Computed values

We ran rev-vdW-DF2 on MoF5 in C2/m and found that its lattice parameter a is 9.457 Å, its cell parameter along the b axis is 14.24 Å, its unit-cell parameter c is 5.010 Å, its ρ_calc is 3.794 g/cm^3, its mean nearest-neighbour (NN) spacing is 1.879 Å and its cell angle beta (conventional cell) is 97.73 degrees. Experiment gives it a = 9.472, b = 14.12, c = 5.086 Å (single crystal, 100 K, single-crystal XRD, on the paper's own axes) and a density of 3.5 g/cm³. When C30H15IN9 in P1 (P = 1 GPa) is calculated with rVV10, the lattice parameter a is 6.790 Å, the cell parameter along the b axis is 7.330 Å, the unit-cell parameter c is 13.49 Å, the ρ_calc is 1.715 g/cm^3, the mean nearest-neighbour (NN) spacing is 1.188 Å and the shortest I nearest-neighbour distance is 2.107 Å. Measurements on C30H15IN9 (P1) find a = 7.074, b = 7.817, c = 13.842 Å (single crystal, 293 K, single-crystal X-ray diffraction, on the paper's own axes). When Co4Pd3 in I4/mmm is calculated with EAM (force field), the volume per atom is 12.9 Å³ per atom. When AuBa4Pt2Zn in P-6m2 (+2.4% (11-20) biaxial strain) is calculated with r2SCAN, the lattice parameter a is 4.729 Å, the unit-cell parameter c is 17.16 Å, the ρ_calc is 6.139 g/cm^3, the mean nearest-neighbour (NN) spacing is 3.005 Å, the shortest Au nearest-neighbour distance is 2.700 Å and the largest Au–ligand distance in the first coordination shell is 2.703 Å. We ran EAM (force field) on Pt2TaTi5 in P-4m2 and found that its min. optical phonon freq. at Γ (imag. as negative) is 67.10 1/cm. When Cs2H6Si in Fm-3m is calculated with r2SCAN, the CBM effective mass is 0.44 m_e. We ran EAM (force field) on Ta2Co in I4/mcm and found that its Hill-averaged shear modulus G_H is 49.20 GPa, its Hill-averaged Young's modulus is 134.0 GPa, its C11 is 229.4 GPa, its C12 is 178.8 GPa, its C13 is 119.6 GPa and its C33 is 189.7 GPa. When C2Hf3S2Ti in P3m1 is calculated with r2SCAN, the lattice parameter a is 3.341 Å, the unit-cell parameter c is 11.79 Å, the ρ_calc is 9.783 g/cm^3 and the mean nearest-neighbour (NN) spacing is 2.340 Å. When Zn4SSe3 in Amm2 (-1% uniaxial strain along [010]) is calculated with LMBJ, the calculated band-gap energy is 2.91 eV. When AlNi4Zr5 in P4/m is calculated with optPBE-vdW, the density of electronic states g(E) within roughly 0.2 eV on either side of the Fermi level is 0.713 states/eV per atom. When O11Sc2Si4 in P-1 (uniaxial strain ε = -0.8% along [100]) is calculated with r2SCAN+D3(BJ), the total energy per atom referenced to zero strain is 0.446 meV per atom and the σ (uniaxial, tension positive) is -1.072 GPa. We ran sX-LDA on BCuSSe in Cc ((100)-plane biaxial strain: +1.6%, cell clamped out of plane) and found that its calculated direct band gap is 2.424 eV and its median optical excitation energy is 6.333 eV. We ran optB88-vdW on TaZn7 in Fm-3m (uniaxial strain ε = +1.5% along [111]) and found that its density of electronic states g(E) within roughly 0.2 eV on either side of the Fermi level is 0.301 states/eV per atom. We ran PET-OMAD-S (machine-learned potential) on strontium pyroniobate in Cmc21 (-3% (001) biaxial strain) and found that its volume per atom is 13.3 Å³ per atom. In experiments on unstrained Sr2Nb2O7 (Cmc21), the volume is 13.58 Å³/atom (diffraction). We ran TASK on GeS4Sn in P-42c (remark: doubtful) and found that its CBM effective mass is 0.35 m_e. We ran HISS on MnGe2 in I4/mcm and found that its calculated band-gap energy is 0.00 eV. When potassium niobate in Pm-3m (uniaxial strain ε = +1% along [001]) is calculated with HSE06, the calculated direct band gap is 3.531 eV, the median optical excitation energy is 7.192 eV, the total energy per atom referenced to zero strain is 1.405 meV per atom and the σ (uniaxial, tension positive) is 3.878 GPa. When Ca2Cu2InLaSe6 in Pm is calculated with HSE06, the In-site bond length averaged over the 6 nearest neighbours is 2.798 Å. We ran r2SCAN on In2P4SnZn in Pmm2 and found that its energy per atom referenced to the I-42m atomic arrangement is 28.30 meV per atom. When Nb2Re2S7Te in Pm (uniaxial strain ε = +1% along [010]) is calculated with r2SCAN+D3(BJ), the directional harmonic mean hole mass ⟨1/m_h*⟩⁻¹ is 0.985 m_e, the total energy per atom referenced to zero strain is 1.160 meV per atom and the σ (uniaxial, tension positive) is 1.908 GPa. When Br2ClCs2IPt in Pm is calculated with HSE06, the incompressibility is 8 GPa. We ran PET-OMat-S (machine-learned potential) on stannite-type copper cadmium tin sulfide (uniaxial strain ε = -0.5% along [110]) and found that its volume per atom is 21.7 Å³ per atom. When MoW6 in C2/m is calculated with r2SCAN, the Mo-site bond length averaged over the 8 nearest neighbours is 2.744 Å. We ran r2SCAN on Co10Ta5V in Immm (-1.5% (001) biaxial strain) (remark: doubtful: it relaxed to a cell whose proportions differ from the given one's by over 8%) and found that its density of electronic states g(E) within roughly 0.4 eV on either side of the Fermi level is 0.565 states/eV per atom, its spin polarization near the Fermi level is 36.93 %, its largest on-site spin moment is 1.572 μ_B, its total energy per atom referenced to zero strain is 6.866 meV per atom and its mean in-plane stress σ_∥ (positive = tensile) is -5.819 GPa. We ran LAK on BaCaIr3Rh in R-3m and found that its density of electronic states g(E) within roughly 0.4 eV on either side of the Fermi level is 0.912 states/eV per atom. When FeIrZr2 in P4/mmm is calculated with PBEsol+DMFT, the largest long-lived d-shell local moment in the paramagnetic state is 0.893 μ_B, the max. d-shell μ_inst is 1.884 μ_B and the quasiparticle mass enhancement factor m*/m_b is 2.079. We ran LDA on IrPbTe4 in P2/m (remark: doubtful: it includes the strain energy of another functional's geometry) and found that its heat of formation is -0.18 eV atom⁻¹. We ran rev-vdW-DF2 on S5Sn3Te in P3m1 and found that its density of electronic states g(E) within roughly 0.2 eV on either side of the Fermi level is 0.250 states/eV per atom. We ran PBEsol on Cr4N in Pm-3m and found that its min. optical phonon freq. at Γ (imag. as negative) is 39.82 1/cm. When Ge6PbSi5 in P3m1 (P = 0.5 GPa) is calculated with HSE06, the calculated band-gap energy is 0.00 eV. When Hf8Ru3Au in P4/mmm is calculated with r2SCAN, the density of electronic states g(E) within roughly 0.4 eV on either side of the Fermi level is 0.791 states/eV per atom, the Hill-averaged shear modulus G_H is 78.18 GPa, the Hill-averaged Young's modulus is 200.2 GPa, the C11 is 290.4 GPa, the C13 is 105.3 GPa and the C33 is 223.6 GPa. When Mg2MoN4W in P-6m2 is calculated with AM05, the CBM effective mass is 0.61 m_e.